DFT results

SOGGA11-X run on Li2PbGeS4 in I-42m finished: computed band gap = 4.78 eV [measured: optical gap 2.41 eV (reported as an indirect gap, at an unstated temperature)]
DFT-r2SCAN run on RhAg4 intermetallic in I4/m, uniaxial strain ∥ [001]: -2.4% finished: computed band gap = 0.00 eV
DFT-HSE06 run on mercury zinc telluride HgZn4Te5 in I-4m2, external pressure of 6 GPa finished: computed band gap = 1.99 eV
DFT-HSE06 run on lanthanum platinum boride LaPt3B in Pm-3m finished: computed band gap = 0.00 eV
DFT-PBEsol run on barium silver silicide BaAgSi in P63/mmc, using the BaCuSi cell parameters finished: computed band gap = 0.00 eV
HISS run on lead zinc tin telluride Pb3ZnSn2Te6 in Amm2, using the Pb3CdSn2Te6 cell parameters (remark: doubtful) finished: computed band gap = 0.50 eV
DFT-HSE06 run on strontium gold zinc germanide SrAuZn2Ge in I4mm finished: computed band gap = 0.00 eV
DFT-HSE06 run on MgAl2ZrO6 in P-3m1 finished: computed band gap = 3.22 eV
DFT-r2SCAN run on PtN2 in Pa-3 finished: computed band gap = 1.66 eV
DFT-HSE06 run on Pb5SnTe6 in C2/m, +0.75% biaxial strain in the (100) plane finished: computed band gap = 0.89 eV
MS-B86bl run on Ga4Al2BSb7 in R3m finished: computed band gap = 0.00 eV
r2SCAN+rVV10 run on zirconium cobalt phosphide ZrCo2P2 in I4/mmm finished: computed band gap = 0.00 eV
mTASK run on SiCl4 in I-42m, on the lattice of SiBr4 finished: computed band gap = 8.69 eV
DFT-PBEsol run on TlSiO3 in P-31m finished: computed band gap = 0.00 eV
N12-SX run on MgZn2SSe2 in I-4m2, under biaxial strain of +1% in the (100) plane finished: computed band gap = 3.08 eV
DFT-r2SCAN run on sodium thallium selenide NaTlSe2 in R3m finished: computed band gap = 0.41 eV